Computed values

LaCaNaF₆ (P3), -2% biaxial strain in the (0001) plane | r²SCAN (remark: without LO-TO splitting) | top zone-centre optical mode 418 cm-1
Al₂In₃P₄Sb (Imm2), +0.8% uniaxial strain along [100] | HSE06 | atomic volume 25.2 Å³/atom
Pd₂In₄MgSr (Immm) | SevenNet-0 (machine-learned potential) | isotropic aggregate V_S 1.370 km s⁻¹ | Debye temperature derived from elastic moduli 160.6 K
VGeP (P4/nmm) | HISS | K_0 180 GPa
Mg₅Cd₂Se₇ (R3m) | GGA-PBEsol (remark: without LO-TO splitting) | top zone-centre optical mode 322 cm-1
Pt₂Ta₅Ti (P4̄m2) | MACE-MPA-0 (machine-learned potential) | K_0 267 GPa
In₃PtLa (I4mm), +2% biaxial strain in the (001) plane, other dimensions held | r²SCAN+D3(BJ)-ATM+SOC | calculated bandgap energy 0.00 eV
CuZn₂Pd₅ (I4/mmm) | HSE12 (remark: doubtful) | electronic density of states near the Fermi level (within about 0.2 eV) 0.189 states/eV per atom
Bi₂Se₂ICl (Cm) | r²SCAN+D3(BJ)-ATM | hole effective mass (harmonic mean over directions) 0.951 m0 | formation energy referenced to the P63mc phases of BiSeI and BiSeCl 6.033 meV atom⁻¹
Pt₆SiGe₃ (C2/m), +1.6% uniaxial strain along [100], other dimensions held | HSE06 | calculated bandgap energy 0.00 eV
Y₆As₂PSb₃ (C2/m) | MACE-MPA-0 (machine-learned potential) | Hill-averaged shear modulus G_H 42.73 GPa | aggregate Young's modulus Y (VRH) 105.7 GPa | Poisson's ratio (Hill) 0.237 | polycrystalline P-wave velocity 4.728 km s⁻¹ | isotropic aggregate V_S 2.777 km s⁻¹ | Debye temperature derived from elastic moduli 305.6 K
ZrS₂ (C2/m) | SCAN+rVV10 | atomic volume 22.7 Å³/atom
Sc₄P₃Se (Pm3̄m), on the lattice of Sc4As3Se | r²SCAN | calculated bandgap energy 0.00 eV
Al₂PtNb (P4/mmm) | SevenNet-l3i5 (machine-learned potential) (remark: without LO-TO splitting) | top zone-centre optical mode 365 cm-1
Be₄PbSSe₄ (I4̄m2), on the lattice of CdBe4SSe4 | r²SCAN | calculated bandgap energy 0.67 eV
Zr₂CS MAX phase (P6₃/mmc), +3% biaxial strain in the (10-10) plane | GGA-PBEsol | calculated bandgap energy 0.00 eV; vs experiment: unstrained Zr2CS (211 MAX phase, hexagonal, P63/mmc): band gap 0 eV (metallic, no gap)
zincblende MgSe (F4̄3m), +1.5% biaxial strain in the (001) plane | PET-OMat-S (machine-learned potential) | strain energy per atom 1.578 meV atom⁻¹ | average in-plane normal stress (+ tensile, − compressive) 0.613 GPa
Mg2Hg4SeS5 (Cm) | GGA-PBEsol (remark: doubtful) | static ε_r 14.1
Sn₂Pb₂SSe₃ (Pmm2), +1.5% uniaxial strain along [010] | BEEF-vdW | lowest Γ-point phonon frequency excluding acoustic modes (imaginary reported as negative) -98.88 cm-1
PbCs₂BrI₃ (Immm) | LDA (remark: doubtful: it includes the strain energy of another functional's geometry) | heat of formation -1.48 eV per atom
K₂RbI₃ (P3̄m1) | SCAN | calculated bandgap energy 4.47 eV
LuAgOSe (P4/nmm) | MACE-MPA-0 (machine-learned potential) (remark: without LO-TO splitting) | top zone-centre optical mode 447 cm-1
Hf₄C₃O (Cmmm) | HISS | electronic density of states near the Fermi level (within about 0.2 eV) 0.175 states/eV per atom
Fe4Pd5 (I4/mmm) | r²SCAN | magnetic moment per atom 1.61 μB per atom
Ba3Sr5Si16 (Pm) | vdW-DF3-opt1 (remark: doubtful: it includes the strain energy of another functional's geometry) | formation energy referenced to the Pnma phases of BaSi₂ and SrSi₂ 29.16 meV atom⁻¹
HfSi₂C₃ (P3m1) | r²SCAN (remark: without LO-TO splitting) | top zone-centre optical mode 911 cm-1
PtNaPS₂O₂ (Ima2) | r²SCAN+D3(BJ)-ATM (remark: doubtful) | electron effective mass m* 1.50 m0
AuCs₂I (P4/mmm) | HSE06 | lowest Γ-point phonon frequency excluding acoustic modes (imaginary reported as negative) 30.79 cm-1
AuBaGe₃ (I4mm) | r²SCAN | atomic volume 22.7 Å³/atom
NbTa₃C₂ (Pm) | HSE06 | electronic density of states near the Fermi level (within about 0.2 eV) 0.217 states/eV per atom
Ca₂CO₄ (Pnma), on the lattice of Ca2SiO4 | RS-DDH | calculated bandgap energy 6.46 eV
CdScKF₆ (P312) | r²SCAN (remark: without LO-TO splitting) | top zone-centre optical mode 481 cm-1